DFT results

compound & space group & system & measured & theory & remark & computed band gap [eV] \\
\hline
MgZnSn2As4 & I-4 & - & - & LC-ωPBE & - & 5.48 \\
BrCl₂K₃ & P3̄m1 & - & - & r2SCAN0 & - & 6.76 \\
Sn₆Zr & Fm3̄m & - & - & hybrid DFT (HSE06) & - & 0.00 \\
CaCl₃PZn₂ & Pm & at the lattice parameters of CaZn₂PBr₃ & - & GLLB-SC & - & 3.67 \\
Sr3Zn3BiAs2H3 & R3 & - & - & hybrid DFT (HSE06) & - & 1.82 \\
GaLa₂Ni & P4/mmm & - & - & r2SCAN+rVV10 & - & 0.00 \\
Mg₂STe₄Zn₃ & R3m & - & - & hybrid DFT (HSE06) & - & 1.61 \\
wurtzite gallium(III) phosphide & - & - & GaP (P63mc): band gap = 2.19 eV (nanostructure, film, 10 K, photoluminescence excitation) & hybrid DFT (HSE06) & - & 2.20 \\
Al₄NbY & F4̄3m & - & - & DFT-LDA & - & 0.00 \\
AgF (silver monofluoride) & P6₃/mmc & - & AgF (phase not stated): band gap = 2.8 eV (single crystal, indirect) & hybrid DFT (HSE06) & doubtful: it relaxed to a cell whose proportions differ from the given one's by over 8% & 1.59 \\
zinc blende indium(III) phosphide & F4̄3m & [110] axis strained uniaxially by +0.8% & unstrained InP (cubic (-43m), F-43m): band gap = 1.35 eV & WC & - & 0.41 \\
Ag₃Al₂GaSe₆ & C2 & - & - & hybrid DFT (HSE06) & - & 1.50 \\
AsNbO₆Sn & P312 & - & - & DFT (r2SCAN) & - & 1.69 \\
ZrSSe & P3m1 & +3% biaxial strain in the (0001) plane, other dimensions held & unstrained ZrSSe (alloy, P-3m1): band gap = 1.32 eV (optical absorption) & HSE06+D3(BJ) & - & 1.59 \\
Ba₂In₂O₅ (barium indium oxide) & I4̄2m & - & Ba2In2O5 (Ima2): optical gap = 2.94 eV (at an unstated temperature, by diffuse reflectance spectroscopy, on a polycrystal) & PBEsol+D3 & - & 1.44 \\
perovskite potassium magnesium trifluoride & - & +2.25% shear deformation between [001] and [110] & - & DFT-LDA & - & 7.42 \\